Calculated properties

Within DFT-PBE, half-Heusler ZrPtSn is found to have a hole mass (harmonic mean over directions) of 0.452 m_e. trigonal Sc2InN3 (P-3m1) (-2% uniaxial strain parallel to [0001]) was studied in DFT-PBE (remark: doubtful), where its hole mass (harmonic mean over directions) equals 0.557 m_e. orthorhombic WAg (Cmme) was studied in DFT-PBEsol, where its volume equals 16.2 Å³ per atom. Y2Si2O7 (P21/m) (+2% uniaxial strain along [100]) was studied in PET-OMat-S (machine-learned potential), where its energy relative to the unstrained cell equals 1.882 meV/atom and its uniaxial stress, positive in tension equals 2.319 GPa. Within DFT-r2SCAN, omega-phase titanium is found to have a mean Fermi velocity of 2.147 10⁵ m/s. monoclinic FeCoB (Cm) (+0.8% uniaxial strain parallel to [010]) was studied in PET-OMat-S (machine-learned potential), where its energy relative to the unstrained cell equals 0.426 meV/atom and its uniaxial stress, positive in tension equals 1.984 GPa. Within optB88-vdW, Ti2PbCN2 (P3m1) is found to have a formation energy of -0.85 eV per atom. Within DFT-r2SCAN, L12 PtNi3 is found to have a density of states within about 0.2 eV of the Fermi level of 1.242 states/eV per atom, a spin polarisation near the Fermi level of -75.34 % and a largest spin moment on one atom of 0.854 μB. tetragonal Ga4AlSbAs4 (I-4m2) was studied in SevenNet-l3i5 (machine-learned potential) (remark: without LO-TO splitting), where its highest zone-center phonon equals 340 cm⁻¹. half-Heusler LuNiBi (F-43m) was studied in DFT-PBEsol, where its lowest optical phonon at the zone centre (negative if imaginary) equals 134.3 cm⁻¹. orthorhombic HfZrTi2Se8 (Pmm2) ((001)-plane biaxial strain: -1%) was studied in DFT-PBE (remark: doubtful: the average over energy may be far from the value at the Fermi level itself, and can even change the other way), where its density of states within about 0.4 eV of the Fermi level equals 0.344 states/eV per atom. tetragonal Zn2SSe (P-4m2) ((001)-plane biaxial strain: -1.6%) was studied in DFT-PBEsol, where its volume equals 20.5 Å³ per atom. trigonal PbHgSSe (P3m1) was studied in DFT (LDA), where its theoretical smallest direct gap equals 0.712 eV. Within DFT (LDA), TiNbSi2 (Pmmm) is found to have a transverse speed of sound in a polycrystal of 3.418 km/s and an elastic Debye temperature of 466.7 K. Within DFT-PBEsol, tetragonal HfZr2GeO8 (P-4m2) (16 GPa) is found to have a theoretical band gap of 1.37 eV. In the lab, unstrained Si (Fd-3m) shows a hole mass of 0.5 m_e (single effective mass). hexagonal diamond silicon ((10-10)-plane biaxial strain: +0.5%) was studied in DFT-PBEsol (remark: doubtful: the gap is so narrow that the bands may be inverted), where its hole mass (harmonic mean over directions) equals 0.260 m_e. Within AM05, orthorhombic WB4 (tungsten tetraboride) (Immm) (remark: doubtful: it includes the strain energy of another functional's geometry) is found to have a formation energy of -0.17 eV per atom. Within DFT-PBE, Li4AgF5 (C2/m) (+1.5% biaxial strain in the (001) plane) is found to have a theoretical band gap of 2.77 eV. When unstrained Ge2Bi2Te5 (trigonal, P-3m1) is measured, the density is 7.17 g/cm³ (293 K, from X-ray cell). monoclinic Ge2Bi2Te5 (Cm) ((010)-plane biaxial strain: +2%) was studied in DFT-PBEsol, where its lattice constant a equals 13.82 Å, its lattice constant b equals 6.085 Å, its lattice constant c equals 9.756 Å, its density equals 6.817 g/cm³, its mean distance to the nearest neighbour equals 2.872 Å and its shortest distance from Te to its first shell of neighbours equals 2.738 Å. orthorhombic AlB3N4 (Imm2) (6 GPa) was studied in PBE+D4, where its theoretical smallest direct gap equals 3.008 eV. orthorhombic WCu (Cmme) was studied in DFT-PBEsol, where its density of states at the Fermi level equals 0.536 states/eV per atom and its mean Fermi velocity equals 5.861 10⁵ m/s. As measured, KFeSe2 (C2/c) has an ordered moment of 3 μB (powder, for Fe, neutron diffraction). monoclinic KFeSe2 (C2/c) was studied in DFT (LDA), where its largest spin moment on one atom equals 2.504 μB and its hole mass (harmonic mean over directions) equals 0.932 m_e. As measured, unstrained TiO2 (anatase, I41/amd) has a band gap of 3.2 eV (bulk). anatase titanium dioxide (I4_1/amd) (+1.2% uniaxial strain parallel to [001]) was studied in DFT-PBEsol, where its theoretical band gap equals 2.16 eV. orthorhombic Mo3Ru5 (Pmm2) ((001)-plane biaxial strain: -3%) was studied in DFT-r2SCAN, where its theoretical band gap equals 0.00 eV.